DFT results

When BiMn2SbO6 [R3] (no spin) is calculated with DFT (PBEsol), the a is 5.408 Å, the unit cell dimension c is 12.95 Å, the crystallographic density D_x is 8.148 g/cm³ and the average nearest-neighbor distance is 1.989 Å.

When Cs2LiV3F12 [R-3m] is calculated with PBE+U, the a is 7.537 Å and the unit cell dimension c is 18.11 Å.

We ran DFT (PBEsol) on ZrTiSe4 [P-4m2] (at 2 GPa) and found that its a is 4.471 Å, its unit cell dimension c is 6.454 Å, its crystallographic density D_x is 5.857 g/cm³, its average nearest-neighbor distance is 2.602 Å, its minimum distance from Ti to its nearest neighbors is 2.570 Å and its maximum first-shell bond length around titanium is 2.570 Å.

We ran DFT (PBE) on TiWNi2Si4 [P2/m] and found that its a is 4.573 Å, its lattice parameter b is 3.373 Å, its unit cell dimension c is 6.968 Å, its crystallographic density D_x is 7.127 g/cm³, its average nearest-neighbor distance is 2.415 Å and its conventional unit cell angle β is 90.23 °.

We ran DFT (PBEsol) on HfWCSi [R3m] and found that its a is 3.191 Å, its unit cell dimension c is 19.03 Å, its crystallographic density D_x is 11.94 g/cm³, its average nearest-neighbor distance is 2.278 Å, its minimum distance from Si to its nearest neighbors is 2.611 Å and its maximum first-shell bond length around silicon is 2.836 Å.

When TiMoSe2S2 [P-6m2] is calculated with PBE+D3(BJ), the a is 3.274 Å, the unit cell dimension c is 12.30 Å, the crystallographic density D_x is 5.322 g/cm³ and the average nearest-neighbor distance is 2.475 Å.

We ran DFT (PBEsol) on ordered Sn0.5Si0.5O2 [Cmmm] and found that its a is 6.275 Å, its lattice parameter b is 6.437 Å, its unit cell dimension c is 2.956 Å, its crystallographic density D_x is 5.862 g/cm³, its average nearest-neighbor distance is 1.839 Å and its minimum distance from Si to its nearest neighbors is 1.761 Å.

When Cs2Ca2Cl5Br [Cmmm] is calculated with DFT (PBEsol), the a is 10.70 Å, the lattice parameter b is 11.03 Å, the unit cell dimension c is 5.351 Å, the crystallographic density D_x is 3.171 g/cm³ and the average nearest-neighbor distance is 2.908 Å.

When Ca2ScVO6 [I4/m] (-2% biaxial strain in the (001) plane) is calculated with DFT (PBE), the a is 5.336 Å, the unit cell dimension c is 8.006 Å, the crystallographic density D_x is 3.963 g/cm³, the average nearest-neighbor distance is 2.004 Å, the minimum distance from O to its nearest neighbors is 1.859 Å and the maximum first-shell bond length around oxygen is 2.084 Å.

In the lab, unstrained CdIn2Te4 (I-4) shows a = 6.19 Å and a density of 5.8 g/cm³. When defect chalcopyrite cadmium indium telluride [I-4] (uniaxially strained by +1.6% along [001]) is calculated with DFT (PBEsol), the a is 6.198 Å, the unit cell dimension c is 12.62 Å, the crystallographic density D_x is 5.840 g/cm³, the average nearest-neighbor distance is 2.810 Å, the minimum distance from Cd to its nearest neighbors is 2.821 Å and the maximum first-shell bond length around cadmium is 2.821 Å.

When Pb4SnS5 [I4/mmm] is calculated with DFT (PBE), the a is 4.229 Å, the unit cell dimension c is 29.89 Å, the crystallographic density D_x is 6.881 g/cm³, the average nearest-neighbor distance is 2.958 Å, the minimum distance from Pb to its nearest neighbors is 2.960 Å and the maximum first-shell bond length around lead is 3.052 Å.

When Hf3NbFe8 [P3m1] is calculated with DFT (PBE), the a is 4.905 Å, the unit cell dimension c is 7.982 Å, the crystallographic density D_x is 10.73 g/cm³, the average nearest-neighbor distance is 2.574 Å, the minimum distance from Hf to its nearest neighbors is 2.823 Å and the maximum first-shell bond length around hafnium is 3.019 Å.

When ZrTiC2 [Pmmn] is calculated with DFT (r2SCAN), the a is 3.203 Å, the lattice parameter b is 4.558 Å, the unit cell dimension c is 6.400 Å, the crystallographic density D_x is 5.798 g/cm³ and the average nearest-neighbor distance is 2.223 Å.

When BaPbTi2O6 [P4/mmm] is calculated with DFT (PBEsol), the a is 3.949 Å, the unit cell dimension c is 7.886 Å, the crystallographic density D_x is 7.243 g/cm³, the average nearest-neighbor distance is 2.130 Å, the minimum distance from Ti to its nearest neighbors is 1.948 Å and the maximum first-shell bond length around titanium is 1.995 Å.

We ran DFT (PBEsol) on Y3ScSi6N8O6 [Cm] and found that its a is 10.63 Å, its lattice parameter b is 10.71 Å, its unit cell dimension c is 4.843 Å, its crystallographic density D_x is 4.147 g/cm³, its average nearest-neighbor distance is 1.783 Å and its conventional unit cell angle β is 90.57 °.

Measurements on unstrained Cu2ZnSnSe4 (tetragonal, I-4) find a = 5.681 Å and a density of 5.68 g/cm³. We ran DFT (PBE) on kesterite Cu2ZnSnSe4 [I-4] (-1% biaxial strain in the (001) plane) and found that its a is 5.712 Å, its unit cell dimension c is 11.67 Å, its crystallographic density D_x is 5.469 g/cm³, its average nearest-neighbor distance is 2.461 Å, its minimum distance from Zn to its nearest neighbors is 2.492 Å and its maximum first-shell bond length around zinc is 2.492 Å.

When ZrSi2O6 [C222] is calculated with DFT (PBE), the a is 5.212 Å, the lattice parameter b is 9.968 Å, the unit cell dimension c is 6.040 Å, the crystallographic density D_x is 2.576 g/cm³, the average nearest-neighbor distance is 1.667 Å and the minimum distance from O to its nearest neighbors is 1.628 Å.

We ran DFT (PBE) on Ga3PAs2 [Imm2] and found that its a is 4.004 Å, its lattice parameter b is 12.01 Å, its unit cell dimension c is 5.663 Å, its crystallographic density D_x is 4.756 g/cm³ and its average nearest-neighbor distance is 2.421 Å.

When Ti4CN3 [Pmmm] is calculated with DFT (PBEsol), the a is 2.989 Å, the lattice parameter b is 4.218 Å, the unit cell dimension c is 5.987 Å, the crystallographic density D_x is 5.401 g/cm³ and the average nearest-neighbor distance is 2.106 Å.

When GeSiCSn [Pmn2_1] (uniaxially strained by -1% along [001]) is calculated with DFT (PBEsol), the a is 3.740 Å, the lattice parameter b is 7.423 Å, the unit cell dimension c is 5.219 Å, the crystallographic density D_x is 5.306 g/cm³, the average nearest-neighbor distance is 2.077 Å and the minimum distance from C to its nearest neighbors is 1.877 Å.

We ran PBE+U on Na2Mn3BiO8 [R-3m] and found that its a is 6.232 Å and its unit cell dimension c is 16.23 Å.

When RbZn4As3 (P4/mmm) is measured, a = 4.171, c = 10.355 Å (200 K, diffraction). We ran DFT (PBEsol) on RbZn4As3 [P4/mmm] and found that its a is 4.129 Å, its unit cell dimension c is 10.21 Å, its crystallographic density D_x is 5.452 g/cm³, its average nearest-neighbor distance is 2.643 Å, its minimum distance from Zn to its nearest neighbors is 2.487 Å and its maximum first-shell bond length around zinc is 3.225 Å.

As measured, YCuSe2 (trigonal, P-3) has a density of 5.57 g/cm³ (X-ray). When YCuSe2 [P2_1/c] is calculated with DFT (PBEsol), the a is 6.472 Å, the lattice parameter b is 7.225 Å, the unit cell dimension c is 6.977 Å, the crystallographic density D_x is 6.352 g/cm³, the average nearest-neighbor distance is 2.515 Å and the conventional unit cell angle β is 95.82 °.

We ran DFT (PBEsol) on CuPd5P2As2 [Fmm2] (biaxially strained by -2.4% in the (010) plane) and found that its a is 7.499 Å, its lattice parameter b is 8.473 Å, its unit cell dimension c is 10.73 Å, its crystallographic density D_x is 7.867 g/cm³, its average nearest-neighbor distance is 2.347 Å and its minimum distance from Cu to its nearest neighbors is 2.325 Å.

When MoPI [P-6m2] (at 3 GPa) is calculated with PBE+D3(BJ), the a is 3.312 Å, the unit cell dimension c is 12.07 Å, the crystallographic density D_x is 7.356 g/cm³, the average nearest-neighbor distance is 2.598 Å, the minimum distance from Mo to its nearest neighbors is 2.422 Å and the maximum first-shell bond length around molybdenum is 2.774 Å.

We ran DFT (PBE) on ordered Ga0.75In0.25N [Cm] and found that its a is 12.20 Å, its lattice parameter b is 3.302 Å, its unit cell dimension c is 5.742 Å, its crystallographic density D_x is 6.170 g/cm³, its average nearest-neighbor distance is 1.990 Å and its conventional unit cell angle β is 117.8 °.

We ran DFT (PBEsol) on Ti3Ta2Al11 [P4mm] and found that its a is 3.886 Å, its unit cell dimension c is 16.55 Å, its crystallographic density D_x is 5.328 g/cm³ and its average nearest-neighbor distance is 2.749 Å.

When Lu3Pt2NiBi3 [Imm2] is calculated with DFT (PBEsol), the a is 4.587 Å, the lattice parameter b is 13.75 Å, the unit cell dimension c is 6.500 Å, the crystallographic density D_x is 12.97 g/cm³ and the average nearest-neighbor distance is 2.768 Å.

We ran PBE+U on Ni2CrVO6 [P2_1/m] and found that its a is 5.061 Å, its lattice parameter b is 7.404 Å, its unit cell dimension c is 5.238 Å and its conventional unit cell angle β is 90.70 °.

When CuAlO2 (rhombohedral, R-3m) at ambient pressure is measured, the density is 5.104 g/cm³ (X-ray). We ran DFT (PBE) on CuAlO2 [R3m] (at 4.5 GPa) and found that its a is 2.816 Å, its unit cell dimension c is 16.85 Å, its crystallographic density D_x is 5.275 g/cm³, its average nearest-neighbor distance is 1.904 Å and its mean radius of the first coordination shell around the copper site is 1.919 Å.

We ran rVV10 on GaInNSb [P3m1] (at 0.5 GPa) and found that its a is 3.303 Å, its unit cell dimension c is 26.53 Å, its crystallographic density D_x is 6.364 g/cm³, its average nearest-neighbor distance is 2.446 Å, its minimum distance from Sb to its nearest neighbors is 2.744 Å and its maximum first-shell bond length around antimony is 3.767 Å.

We ran rev-vdW-DF2 on VSn2S6 [P-3m1] (uniaxially strained by -1.5% along [0001]) and found that its a is 3.573 Å, its unit cell dimension c is 17.00 Å, its crystallographic density D_x is 4.246 g/cm³, its average nearest-neighbor distance is 2.519 Å, its minimum distance from Sn to its nearest neighbors is 2.562 Å and its maximum first-shell bond length around tin is 2.563 Å.